Simulation summary

matlockite PbFCl, -3% [001] uniaxial strain by PBEsol => a-axis lattice constant 4.113 Å, c 6.978 Å, ρ 7.360 g cm⁻³, avg. NN distance r_NN 2.702 Å, minimum first-shell coordination distance d_min of Pb 2.519 Å, distance from Pb to its farthest first-shell neighbor 2.519 Å [experiment: unstrained PbFCl (tetragonal, P4/nmm): density = 7.05 g/cm³ (298 K); unstrained PbFCl (matlockite, P4/nmm): a = 4.106, c = 7.23 Å (299 K, X-ray diffraction)]
Fe2PtNi9 (space group P4/mmm) by PBEsol => a-axis lattice constant 3.532 Å, c 10.54 Å, ρ 10.55 g cm⁻³, avg. NN distance r_NN 2.455 Å, minimum first-shell coordination distance d_min of Ni 2.441 Å, distance from Ni to its farthest first-shell neighbor 2.562 Å
face-centered cubic Cu by PBE => a-axis lattice constant 3.641 Å, ρ 8.747 g cm⁻³, avg. NN distance r_NN 2.574 Å, minimum Cu–neighbor distance d_min 2.574 Å [experiment: a = 3.615 Å (face-centered cubic, 300 K), density = 8960 kg/m³ (at STP)]
CdZnO2 (space group P3m1), -0.5% biaxial strain in the (0001) plane by PBEsol => a-axis lattice constant 3.368 Å, c 16.95 Å, ρ 6.273 g cm⁻³, avg. NN distance r_NN 2.046 Å, minimum first-shell coordination distance d_min of Cd 2.159 Å, distance from Cd to its farthest first-shell neighbor 2.201 Å